DFT results

* ScLiSe2 (R-3m): r2SCAN volume 20.6 Å³/atom
* Au2Tm (I4/mmm): r2SCAN volume 20.0 Å³/atom [experimental value: volume = 19.69 Å³/atom (diffraction)]
* BaP3 (C2/m): r2SCAN volume 24.7 Å³/atom
* C11H11N3O6S (Cc): r2SCAN+rVV10 volume 9.9 Å³/atom